DFT-PBEsol predicts that Nb2Co2SiGe (P-4m2) has an elastic constant C33 of 351.8 GPa, an elastic constant C44 of 109.6 GPa, a Poisson's ratio (Hill average) of 0.271, a longitudinal speed of sound in a polycrystal of 6.786 km/s, a transverse speed of sound in a polycrystal of 3.802 km/s and an elastic Debye temperature of 514.5 K.

r2SCAN+rVV10 gives MnRbSb (P4/nmm, tetragonal) a volume of 31.2 Å³/atom. When it is measured, the volume is 31.60 Å³/atom (diffraction).

r2SCAN+D3(BJ) gives ordered TaMoS$_{3.5}$Te$_{0.5}$ (P3m1, trigonal) (+1% uniaxial strain along [1-100]) a density of states within about 0.4 eV of the Fermi level of 0.348 states/eV per atom, an energy relative to the unstrained cell of 1.056 meV/atom and a uniaxial stress, positive in tension of 1.858 GPa.

DFT-PBEsol predicts that ReCs$_3$O$_4$ (Imm2, orthorhombic) (remark: doubtful) has a mean electron effective mass of 1.69 m_e.

PET-OMAD-S (machine-learned potential) predicts that MgCo2BiO6 (R3) (-2% biaxial strain in the (0001) plane) has a volume of 9.8 Å³/atom.

DFT-r2SCAN gives ZnAg$_2$IrSc$_4$ (R$\bar{3}$m, rhombohedral) (at 4 GPa) a theoretical band gap of 0.00 eV.

rVV10 predicts that C$_7$H$_7$NO$_2$Te$_4$ (P2$_1$/c, monoclinic) has a formation energy of 0.00 eV/atom.

r2SCAN+rVV10 predicts that CdSnSe$_2$ (P3m1, trigonal) (on the lattice of SnZnSe2) has a theoretical band gap of 0.00 eV.